Computed values

According to PBE+U, Cr7HgO12 (R-3) has a net moment of 1.00 μB/atom. At the HSEsol level, a 2D sheet of CaCdCl<sub>4</sub> (on the lattice of CaZnCl4) shows an electron affinity of 3.27 eV. At the DFT-PBE level, Mg<sub>2</sub>Zn<sub>3</sub>S<sub>4</sub>Se (R3m, No. 160) shows a hole mass (harmonic mean over directions) of 0.624 m_e. According to rev-vdW-DF2, 2H-MoTe2 (P63/mmc) (at 1 GPa) has a lattice constant a of 3.532 Å, a lattice constant c of 13.88 Å, a density of 7.777 g/cm³, a mean distance to the nearest neighbour of 2.733 Å and a shortest distance from Mo to another atom of 2.733 Å. As measured, MoTe2 (2H, P63/mmc) at ambient pressure has a = 3.519, c = 13.964 Å (slightly Te-deficient, MoTe2-x with x 0.01-0.1). As measured, MoTe2 (P63/mmc) at ambient pressure has a density of 7.7 g/cm³. At the DFT-PBEsol level, K2TlRuF6 (Fm-3m) shows a net moment of 0.10 μB/atom. According to MACE-MPA-0+D3(BJ) (machine-learned potential), Cd<sub>2</sub>HgS<sub>3</sub> (Imm2, No. 44) (-2.25% biaxial strain in the (001) plane, other dimensions held) has an energy relative to the unstrained cell of 10.01 meV/atom and a mean in-plane stress, positive in tension of -2.937 GPa. At the DFT-PBE level, Pb<sub>2</sub>HfSnO<sub>6</sub> (P4/mmm, No. 123) shows a volume of 14.2 Å³/atom. According to DFT-HSE06, Pb2HfTiO6 (I4/m) has a calculated band gap of 3.47 eV. At the DFT-PBEsol level, ordered Ge<sub>0.25</sub>Si<sub>0.75</sub>O<sub>2</sub> (P3, No. 143) (-1.5% biaxial strain in the (0001) plane, other dimensions held) shows a mean electron mass of 1.40 m_e. According to SevenNet-l3i5 (machine-learned potential), V2InC (P63/mmc) (-3% biaxial strain in the (0001) plane) has an energy relative to the unstrained cell of 20.84 meV/atom and a mean in-plane stress, positive in tension of -8.756 GPa. At the PBE+D3(BJ) level, niobium diselenide (NbSe<sub>2</sub>) (P6<sub>3</sub>/mmc, No. 194) shows a lowest optical phonon at the zone centre (negative if imaginary) of 32.24 cm⁻¹. At the DFT-PBE level, BiAl3O6 (R3, no. 146) (in the InAl3O6 lattice) shows a mean distance to the nearest neighbour of 1.909 Å and a mean distance from the Bi site to its 6 nearest neighbours of 2.372 Å. According to GFN1-xTB (tight binding), ordered Si<sub>0.5</sub>Ge<sub>0.5</sub> (R-3m, No. 166) (-1% uniaxial strain along [11-20]) has an energy relative to the unstrained cell of 0.810 meV/atom and a uniaxial stress, positive in tension of -1.081 GPa. According to DFT-PBE, BeSe (P42/mnm) has a static permittivity of 7.6. According to DFT-PBEsol, Al2 Ga1 In1 N4 (P3m1, trigonal) (ε$_{biax}$ = +1% in the (11-20) plane) has a mean electron mass of 0.21 m_e. According to DFT-PBEsol, PtPdAuCd (P2/m, No. 10) (+3% biaxial strain in the (001) plane) has a lattice constant a of 4.987 Å, a lattice constant b of 2.975 Å, a lattice constant c of 4.789 Å, a density of 15.18 g/cm³, a mean distance to the nearest neighbour of 2.808 Å and a shortest distance from Au to its first shell of neighbours of 2.808 Å. According to DFT-r2SCAN, β-quartz silica (-1% biaxial strain in the (11-20) plane) has a lattice constant a of 5.038 Å, a lattice constant c of 5.489 Å, a density of 2.457 g/cm³, a mean distance to the nearest neighbour of 1.605 Å, a shortest distance from Si to its first shell of neighbours of 1.604 Å and a longest distance from Si to its first shell of neighbours of 1.607 Å. In experiments on unstrained SiO2 (β-quartz, P6222), a = 5.01, c = 5.446 Å and the density is 2.53 g/cm³ (high-temperature phase). According to DFT-r2SCAN, ordered RuGe<sub>0.75</sub>Si<sub>0.25</sub> (R3, No. 146) (-2% biaxial strain in the (0001) plane) has a strain normal to the (0001) plane of 1.261 %. According to DFT-r2SCAN, Hf<sub>2</sub>Ti<sub>2</sub>CN<sub>3</sub> (Cm, No. 8) (-0.8% biaxial strain in the (001) plane) has a density of states within about 0.2 eV of the Fermi level of 0.342 states/eV per atom, an energy relative to the unstrained cell of 2.631 meV/atom and a mean in-plane stress, positive in tension of -4.809 GPa. At the DFT-PBE level, a 2D sheet of aluminum nitride (AlN) shows a calculated band gap of 3.30 eV. According to DFT-HSE06, SnSi<sub>11</sub> (Cm, No. 8) (at 8 GPa) (remark: doubtful: the step to a band edge, which was taken from another method's bands, may not hold here) has a calculated smallest direct gap of 0.454 eV. At the MACE-MPA-0 (machine-learned potential) level, Cu<sub>4</sub>PdNiSn<sub>2</sub> (Pmm2, No. 25) (-3% biaxial strain in the (001) plane, other dimensions held) shows an energy relative to the unstrained cell of 25.87 meV/atom and a mean in-plane stress, positive in tension of -10.49 GPa. At the r²SCAN+D3(BJ) level, a 2D sheet of ordered Bi<sub>2</sub>Se<sub>0.5</sub>S<sub>2.5</sub> (remark: doubtful) shows an ionization energy of 6.68 eV. According to DFT-PBE, TiGeSi (C2/c, No. 15) (+1% uniaxial strain along [100]) has a density of states within about 0.2 eV of the Fermi level of 0.366 states/eV per atom, an energy relative to the unstrained cell of 1.001 meV/atom and a uniaxial stress, positive in tension of 2.311 GPa. According to DFT-PBE, Ti4WC5 (R-3m) (+1.6% biaxial strain in the (0001) plane, other dimensions held) has a density of states within about 0.2 eV of the Fermi level of 0.266 states/eV per atom, an energy relative to the unstrained cell of 10.36 meV/atom and a mean in-plane stress, positive in tension of 9.941 GPa. At the WC level, B2 platinum manganese (Pm-3m, No. 221) (remark: not the ground state) shows a net moment of 2.20 μB/atom. At the DFT-r2SCAN level, Lu<sub>2</sub>CuGa<sub>8</sub> (P4/mmm, No. 123) shows an elastic constant C33 of 142.4 GPa, an elastic constant C44 of 35.07 GPa, a Poisson's ratio (Hill average) of 0.292, a longitudinal speed of sound in a polycrystal of 3.979 km/s, a transverse speed of sound in a polycrystal of 2.156 km/s and an elastic Debye temperature of 275.6 K. At the DFT (LDA) level, FeCoPtNi (Pmmm) (+1% uniaxial strain along [010]) shows a net moment of 1.33 μB/atom. As measured, unstrained Fe0.25Co0.25Ni0.25Pt0.25 (alloy, Fm-3m) has a saturation moment per atom of 1.456 μB (50 K, isothermal magnetization curve). According to MACE-MPA-0 (machine-learned potential), In2SeS (P-3m1) (remark: doubtful: it includes the strain energy of another functional's geometry) has an energy of formation of -0.51 eV/atom. According to PET-OMat-S (machine-learned potential), ZrSnPt<sub>2</sub>S<sub>8</sub> (C2/m, No. 12) has a shear modulus (Hill average) of 23.46 GPa, a Young's modulus (Hill average) of 58.54 GPa, a Poisson's ratio (Hill average) of 0.247, a longitudinal speed of sound in a polycrystal of 3.625 km/s, a transverse speed of sound in a polycrystal of 2.100 km/s and an elastic Debye temperature of 246.6 K. At the DFT-PBEsol level, ZB indium arsenide (-2% biaxial strain in the (001) plane) shows a volume of 27.7 Å³/atom. In the lab, unstrained InAs (F-43m) shows a volume of 27.79 Å³/atom (diffraction). At the DFT-PBE level, Al$_{2}$GaInO$_{6}$ (R3, rhombohedral) shows a volume of 10.0 Å³/atom.